Calculated properties

DFT-PBEsol predicts that Si$_3$C (R$\bar{3}$m) has an a-axis length of 3.360 Å, a c of 35.46 Å, a crystallographic density D$_x$ of 2.767 g/cc and an average distance from each atom to its closest neighbor of 2.018 Å.
MACE-MPA-0 (machine-learned potential) gives Hg$_3$ZnSeTe$_3$ (Pm) a B$_0$ of 37 GPa.
PBE0-1/3 predicts that CdGeAsSb (Cc) (-1% biaxial strain in the (100) plane) has an energy difference ΔE with respect to the unstrained lattice of 2.308 meV per atom and an avg. in-plane stress (+ = tension) of -1.332 GPa.
TM predicts that TiCr3 (Immm) has an average volume per atom of 12.3 A^3/atom.
PET-OMat-S (machine-learned potential) predicts that SrAg$_4$Sb$_2$ (R$\bar{3}$m) has a softest optical mode frequency at q = 0 (negative if unstable) of 43.60 1/cm.
r2SCANh gives KLi2SbSe3S (Cm) a computed energy band gap of 2.22 eV.
DFT-PBEsol predicts that ScGa$_4$AlP$_6$ (P3m1) (remark: without LO-TO splitting) has an ω$_{max}$(Γ) of 445 1/cm.
vdW-DF3-opt1 predicts that NiCuAl (Cmcm) (-1.2% biaxial strain in the (010) plane) has an average DOS within approximately ±0.2 eV of the Fermi level of 0.280 states/eV per atom, an energy difference ΔE with respect to the unstrained lattice of 3.542 meV per atom and an avg. in-plane stress (+ = tension) of -3.725 GPa.
vdW-DF-cx gives indium monophosphide (+5.4% shear strain between [001] and [110]) (remark: without LO-TO splitting) an ω$_{max}$(Γ) of 301 1/cm. Experiment gives unstrained InP (zinc blende, F-43m) a highest zone-centre phonon of 305 cm⁻¹ (single crystal, 300 K, Raman scattering).
r2SCAN+rVV10 predicts that Ba$_2$SrMn$_2$O$_8$ (R$\bar{3}$m) (+1.5% biaxial strain in the (0001) plane) has a largest on-site spin moment of 1.538 μ_B, an energy difference ΔE with respect to the unstrained lattice of 2.858 meV per atom and an avg. in-plane stress (+ = tension) of 2.006 GPa.
PET-OMAD-S (machine-learned potential) predicts that In$_4$AlN$_5$ (R3m) has a softest optical mode frequency at q = 0 (negative if unstable) of 52.76 1/cm.
DFT (r2SCAN) predicts that Ti6Mn3Al2Tl (Cmmm) (on the lattice of Ti6Mn3TlIn2) has an average DOS within approximately ±0.4 eV of the Fermi level of 0.564 states/eV per atom.
hybrid DFT (HSE06) gives Sr$_4$BrCl$_3$I$_4$ (P1) (remark: doubtful: it includes the strain energy of another functional's geometry) an excess enthalpy over a mechanical mixture of C2/m SrBrI and C2/m SrClI of 12.85 meV per atom.
PET-OMat-S (machine-learned potential) gives CuAlHf$_2$O$_6$ (R3) (at 8 GPa) a softest optical mode frequency at q = 0 (negative if unstable) of 87.37 1/cm.
MACE-MPA-0 (machine-learned potential) predicts that CsRbLi$_2$Zn$_2$O$_4$ (C222) (+2% uniaxial strain along [001]) has an average volume per atom of 15.6 A^3/atom.
DFT (r2SCAN) gives VWB$_2$ (Amm2) (at 10 GPa) a softest optical mode frequency at q = 0 (negative if unstable) of 240.9 1/cm.